[BEEF-vdW] Li6UO6 in R-3m, No. 166, uniaxial [1-100] strain of +3%: V/N = 12 Å³/atom [experiment: unstrained Li6UO6 (R-3m): volume 11.35 Å³/atom (diffraction)]
[HSE06+D3] ordered InTe0.25Se0.25S0.5 in P1, No. 1: V/N = 30 Å³/atom
[DFT-PBEsol] monoclinic KO3Cl in P21/m (remark: without LO-TO splitting): highest Γ-point phonon frequency = 936 cm-1 [experiment: highest zone-centre phonon 982 cm⁻¹ (Raman)]
[PET-OMat-S (machine-learned potential)] W2CrMn3 in R-3m, No. 166 (remark: without LO-TO splitting): highest Γ-point phonon frequency = 348 cm-1
[PET-MAD-S 1.6 (machine-learned potential)] Rb2CaMgSb2 in P-4m2, No. 115: shear modulus (VRH average) = 13.12 GPa, VRH Young's modulus = 32.55 GPa, single-crystal elastic constant C11 = 45.04 GPa, single-crystal elastic constant C12 = 7.17 GPa, single-crystal elastic constant C13 = 12.87 GPa, single-crystal elastic constant C33 = 32.69 GPa
[DFT-PBEsol] Zr2Al3 in Fdd2, No. 43: R at 589 nm = 51.70 %, refractive index at 589 nm = 3.472, optical extinction coefficient at a wavelength of 589 nm = 2.959, refractive index at 193 nm = 1.443, optical extinction coefficient at a wavelength of 193 nm = 2.803
[BLYP] IrRh3Al12 in Imm2, No. 44, shear strain of +5.4% between the [100] and [001] directions: calculated band gap = 0.0 eV
[DFT-HSE06] Ag2IrBr6 in Fm-3m, No. 225: density of electronic states g(E) within roughly 0.2 eV on either side of the Fermi level = 0.664 states/eV per atom
[DFT-PBEsol] Sr2ZrO2Te2 in I4/mmm, No. 139 (remark: without LO-TO splitting): highest Γ-point phonon frequency = 373 cm-1
[optB88-vdW] NbMo3Se7Te in P3m1, No. 156: density of electronic states g(E) within roughly 0.4 eV on either side of the Fermi level = 0.267 states/eV per atom
[PBEsol+DMFT] Fe2IrRh3Pt3 in Cm, No. 8, +0.5% equibiaxial strain in (010) (remark: not the ground state): largest long-lived d-shell local moment in the paramagnetic state = 2.510 Bohr magnetons, highest instantaneous on-site magnetic moment of the d electrons = 2.783 Bohr magnetons
[AM05] SrPtAs2 in Cmcm, No. 63: density of electronic states g(E) within roughly 0.2 eV on either side of the Fermi level = 0.313 states/eV per atom
[CHGNet 0.3.0 (machine-learned potential)] ordered Mg0.5Cd0.25Zn0.25S in Cm, No. 8: V/N = 23 Å³/atom
[PET-OMat-S (machine-learned potential)] NiTlSe in C2/m, No. 12: shear modulus (VRH average) = 5.84 GPa, VRH Young's modulus = 16.24 GPa, Poisson's ratio νH in the Hill approximation = 0.390, aggregate compressional wave velocity VP = 1.994 km/s, S-wave velocity of the polycrystalline material = 0.846 km/s, ΘD (elastic) = 99.86 K
[DFT-HSE06] Sr3ZrTi2O9 in P-3m1, No. 164, lattice fixed to that of Ba3ZrTi2O9: electron effective mass = 0.63 m_e
[BEEF-vdW] FeCoAl2 in P4/mmm, No. 123, P4/mmm chemical order, 67% hetero-pairs: magnetic moment = 0.1 μ_B/atom